- NbTiO4 in P-4m2: PBE atomic volume 10.6 Å3/atom
- B2 CuSc: MS2 atomic volume 16.9 Å3/atom [experiment: volume 17.26 Å³/atom (diffraction)]
- NiMnCoFe in Pmmm: PBEsol (remark: not the ground state) atomic volume 10.4 Å3/atom
- SnCaO2 in P4mm: PBEsol atomic volume 17.5 Å3/atom